Simulation summary

We ran DFT (r2SCAN) on PdTlPb in Fmmm, no. 69 and found that its formation energy is -0.2 eV per atom.
When La4Ga3Ge in Pmm2 is calculated with r2SCAN, from the Fermi surface, the mean plasma frequency is 2.25 eV.
We ran DFT (r2SCAN) on barytocalcite barium calcium carbonate and found that its net magnetic moment is 0.0 μB per atom.
We ran DFT (r2SCAN) on the (110) surface of W3Ge4 in I4/mmm and found that its work function is 4.4 eV.
We ran DFT (r2SCAN) on cadmium orthosilicate in Imma, no. 74 and found that its calculated band gap is 1.8 eV.
We ran r2SCAN+rVV10 on Y₅AuTe₄ in I4/m, no. 87 and found that its free path beyond which half of the heat is carried at 300 K by the Boltzmann equation in r2SCAN is 27.2 nm and its share of the heat-carrying phonons' scattering that is by four-phonon collisions at 300 K by the Boltzmann equation in r2SCAN is 10.9 %.
We ran DFT (r2SCAN) on La₂Pd₂Al(111̄) in C2/c, no. 15 and found that its work function is 3.0 eV.
We ran DFT (r2SCAN) on AlV₄S₈ in F4̄3m, no. 216 and found that its net magnetic moment is 0.4 μB per atom.
When In₂SnTe in I4̄2d, no. 122 is calculated with hybrid DFT (HSE06), the calculated band gap is 0.3 eV.
We ran DFT (r2SCAN) on KMgAsO₄ in R3̄, no. 148 and found that its volume is 15 Å³ per atom.
When Ga₅As₃S₃ in Pmm2, no. 25 is calculated with DD-RSH-CAM with spin-orbit coupling, the calculated band gap is 2.0 eV.
When Sc₆GeS₃ in P2₁/m, no. 11 is calculated with DFT (r2SCAN), the phonon-limited resistivity at 300 K along the best direction in r2SCAN, with any correction for spin-orbit coupling is 130.58 μΩ cm.
When the (310) surface of MgSi2 in P4332 is calculated with DFT (r2SCAN), the surface energy is 0.4 J/m².
We ran r2SCAN+rVV10 on La4Pt2Bi in I-42d and found that its density is 9.16 g/cm³, its energy above competing phases is 92 meV/atom, its cohesive energy is 5.55 eV/atom and its states at Fermi level is 1.03 per eV per atom.
When VNi2P3 in Pmc21 is calculated with DFT (r2SCAN), the volume is 12 Å³ per atom.
We ran r2SCAN+rVV10 on Bi₃Se₂S₂(201) in C2/m, no. 12 (remark: perhaps lowered by a distortion) and found that its surface energy is 0.3 J/m².
We ran DFT (r2SCAN) on the (10-10) surface of Ti6ON in P-31c and found that its surface energy is 2.1 J/m².
We ran strained cells' levels (r2SCAN, without spin-orbit coupling) on La₃AlS₆ in Cmc2₁, no. 36 and found that its holes' deformation potential is 3.9 eV.
When Ba₂HgO₂Cl₂ in C2/m, no. 12 is calculated with HSEsol, the formation energy is -2.2 eV per atom.
We ran DFT-PBEsol on SrCu₂As₂ in I4/mmm, no. 139 and found that its calculated band gap is 0.0 eV. As measured, SrCu2As2 (I4/mmm) has a band gap of 0 eV (metallic, no gap).
We ran r2SCAN+rVV10 on a (011̄) slab of Al₂Sn₄O₁₀(O₂) in P1̄, no. 2 and found that its surface energy is 0.8 J/m².
When GaAl₂P₃ in Cc, no. 9 is calculated with DFT (r2SCAN), the volume is 20 Å³ per atom.
When Sc₂SiTe(010) in Cmcm, no. 63 is calculated with DFT (r2SCAN), the work function is 3.8 eV.
We ran r2SCAN+rVV10 on SrSb₂O(BO₃)₂ in P6₃/m, no. 176 and found that its bulk modulus is 55 GPa.
When scandium arsenate in I4₁/a, no. 88 is calculated with DFT (r2SCAN), the electronic permittivity is 4.24, the lowest optical vibration at Γ is 185 cm⁻¹, the highest vibration at Γ, with the longitudinal shift is 890 cm⁻¹ and the mean frequency of the polar vibrations is 275 cm⁻¹.
When silver metagermanate in P2₁2₁2₁, no. 19 is calculated with DFT (r2SCAN), the lattice thermal conductivity in its best direction at 300 K by the Boltzmann equation in r2SCAN is 1.58 W/(m K).
We ran hybrid DFT (HSE06) on barium germanate in I4₁/a, no. 88 and found that its net magnetic moment is 0.0 μB per atom.
We ran DFT (r2SCAN) on ZnZrNb₂O₈(110) in P2, no. 3 and found that its surface energy is 1.4 J/m².
We ran DFT (r2SCAN) on Zr₁₀In₃Sb₃ in P6̄2m, no. 189 and found that its volume is 23 Å³ per atom.
When CuAlTe2 in I-42d (temperature: 300, mass of: Al, mass: 150.0) is calculated with Boltzmann equation in the hybrid HSE06, with Al's mass set to 150, the mean lattice thermal conductivity at 300 K by the Boltzmann equation in HSE06, with one element's mass changed is 8.14 W/(m K), the lattice thermal conductivity in its best direction at 300 K by the Boltzmann equation in HSE06, with one element's mass changed is 8.82 W/(m K), the lattice thermal conductivity in its worst direction at 300 K by the Boltzmann equation in HSE06, with one element's mass changed is 7.80 W/(m K), the ratio of the best direction's lattice thermal conductivity to the worst's at 300 K by the Boltzmann equation in HSE06, with one element's mass changed is 1.13, the mean lattice thermal conductivity with one isotope of each element at 300 K by the Boltzmann equation in HSE06, with one element's mass changed is 8.22 W/(m K) and the mean width of the phonons, as a share of their frequency, at 300 K by the Boltzmann equation in HSE06, with one element's mass changed is 1.22 %.
We ran DFT (r2SCAN) on Ag₆SnWS₈ in F4̄3m, no. 216 and found that its formation energy is -0.3 eV per atom.
When Nd3Cu4Sn2Ge2 in Immm is calculated with phonons alone in r2SCAN, at 300 K, the mean free path of electrons at 300 K in r2SCAN is 16.4 nm.